Calculated properties

TiSOCl6 (P-1) by r²SCAN+D3(BJ) => average volume per atom 24.3 Å³/atom
AgCuHgGeS4 (I-4), -2% uniaxial strain along [100] by r2SCAN => average volume per atom 21.3 Å³/atom
Sc5CuSe6S2 (R3m) by r2SCAN => average volume per atom 23.5 Å³/atom
C2H12B2N2 (P21/c) by r²SCAN+rVV10 => average volume per atom 7.1 Å³/atom; vs observed: volume = 7.55 Å³/atom (100 K, diffraction)
ZrCrPt6 (P4/mmm) by r2SCAN => average volume per atom 15.6 Å³/atom
Mg2Cd3Se4Te (Imm2) by HSE06 => average volume per atom 29.2 Å³/atom
chalcopyrite CuAlS2 (I-42d), +0.5% biaxial strain in the (001) plane by HSE06 => average volume per atom 18.6 Å³/atom; vs observed: unstrained CuAlS2 (I-42d): volume = 18.38 Å³/atom (diffraction)
SiSn (P3m1) by LDA => average volume per atom 25.9 Å³/atom
Li4UO5 (I4/m), +2.25% biaxial strain in the (001) plane by MACE-MPA-0 (machine-learned potential) => average volume per atom 10.7 Å³/atom
Nb3Te (Pm-3n) by r²SCAN+rVV10 => average volume per atom 18.4 Å³/atom
GaScAl2N4 (I-4m2) by TPSS => average volume per atom 9.6 Å³/atom
Zr4C2AsSe (P-6m2) by HSE06 => average volume per atom 16.2 Å³/atom
CsKTeSe (P3m1), -1.2% uniaxial strain along [11-20] by PET-MAD-S 1.6+D3(BJ) (machine-learned potential) => average volume per atom 43.2 Å³/atom
NaCuI6 (P-1) by PET-OMAD-S (machine-learned potential) => average volume per atom 39.3 Å³/atom
Ca5In (C2/m) by PET-OMat-S (machine-learned potential) => average volume per atom 37.7 Å³/atom
C2H7N3S2 (P-1), at 2 GPa by r²SCAN+D3(BJ) => average volume per atom 8.9 Å³/atom
Y4CNS2 (P2/m), -0.8% biaxial strain in the (001) plane by HSE03 => average volume per atom 18.0 Å³/atom
TiIr7 (Fm-3m) by GFN1-xTB (tight binding) => average volume per atom 15.0 Å³/atom
MgRuCo2C (P4/mmm), +1.5% biaxial strain in the (001) plane by r2SCAN (remark: doubtful: the run may have ended in a false, metastable or unconverged electronic or spin state) => average volume per atom 11.9 Å³/atom
Sr2UMgO6 (Fm-3m) by PET-OMat-S (machine-learned potential) => average volume per atom 14.3 Å³/atom
Cd2Zn8Se3STe6 (Pm) by Stillinger-Weber (force field) => average volume per atom 26.6 Å³/atom
LiMgPdPb (F-43m) by PBEsol => average volume per atom 17.7 Å³/atom
Co4FePtNi12 (P-1), +2% uniaxial strain along [100] by MACE-MPA-0 (machine-learned potential) => average volume per atom 11.4 Å³/atom
Sn4ZnSeTe4 (R3m) by PET-MAD-S 1.6 (machine-learned potential) (remark: doubtful: it relaxed to a cell whose proportions differ from the given one's by over 8%) => average volume per atom 31.1 Å³/atom